How well do first-principles methods describe Y2CuO4 (I4/mmm)?

### Lattice constant c
| source | value | notes |
|---|---|---|
| DFT (PBEsol) | 11.55 Å | calculated |
| measured | 11.72 Å | powder, X-ray diffraction |

### Lattice constant a
| source | value | notes |
|---|---|---|
| DFT (PBEsol) | 3.826 Å | calculated |
| measured | 3.86 Å | powder, X-ray diffraction |